Q: What does GGA-PBE give for ordered In0.5Al0.5N (space group No. 156)?
A: The volume is 13.3 A^3/atom.

Q: What does GGA-PBEsol give for ScYOsMg (space group No. 216)?
A: The volume is 19.7 A^3/atom.

Task: estimate the SevenNet-l3i5+D3(BJ) (machine-learned potential) result for HfSSe (space group No. 11) (-1.6% strain applied along the [001] axis).
Answer: volume 22.9 A^3/atom

Experimentally, SiO2 (P3221) has a volume of 12.58 Å³/atom (298 K, diffraction).
Q: What does GGA-PBEsol give for SiO2 (space group Ima2)?
A: The volume is 18.1 A^3/atom.

In the lab, Co3TeO6 (C2/c) shows a volume of 11.28 Å³/atom (292 K, diffraction).
Q: What does PET-OMat-S (machine-learned potential) give for Co3TeO6 (space group R3) (remark: not the ground state)?
A: The volume is 11.1 A^3/atom.

Measurements on C (Fd-3m) find a volume of 5.67 Å³/atom (diffraction).
Task: estimate the r²SCAN result for C (space group Fd-3m).
Answer: volume 5.6 A^3/atom

Task: estimate the PET-OMAD-S (machine-learned potential) result for Sn2SbIn (space group No. 225).
Answer: volume 26.0 A^3/atom

Measurements on Ge (P43212) find a volume of 20.45 Å³/atom (diffraction).
Task: estimate the r²SCAN result for Ge (space group No. 96).
Answer: volume 20.9 A^3/atom

Task: estimate the r²SCAN+D3(BJ) result for ordered Ge0.5Si0.5O2 (space group No. 65).
Answer: volume 8.5 A^3/atom

Task: estimate the GGA-PBEsol result for Na4CuPdF8 (space group No. 2) ((001) biaxial strain, ε = +1.2%).
Answer: volume 12.9 A^3/atom

Task: estimate the MACE-MPA-0 (machine-learned potential) result for WNb (space group No. 65).
Answer: volume 17.0 A^3/atom

As measured, unstrained Cs2GeCl6 (Fm-3m) has a volume of 29.56 Å³/atom (diffraction).
Task: estimate the PET-MAD-S 1.6 (machine-learned potential) result for Cs2GeCl6 (space group No. 225) ((001) biaxial strain, ε = -0.75%).
Answer: volume 30.3 A^3/atom

Q: What does GFN1-xTB (tight binding) give for ZrSi2N4 (space group R3m) (remark: doubtful: it relaxed to a cell whose proportions differ from the given one's by over 8%)?
A: The volume is 10.2 A^3/atom.

Experimentally, GaP (F-43m) has a volume of 20.24 Å³/atom (diffraction).
Q: What does r²SCAN give for GaP (space group P-6m2)?
A: The volume is 17.4 A^3/atom.

Task: estimate the PET-OMat-S (machine-learned potential) result for Zn2Hg2S2TeSe (space group No. 6) ((001) biaxial strain, ε = -0.5%).
Answer: volume 26.5 A^3/atom

Experimentally, NiSi2 (Fm-3m) at ambient pressure has a volume of 13.17 Å³/atom (diffraction).
Q: What does GFN1-xTB (tight binding) give for NiSi2 (space group Fm-3m) (at 3 GPa)?
A: The volume is 14.5 A^3/atom.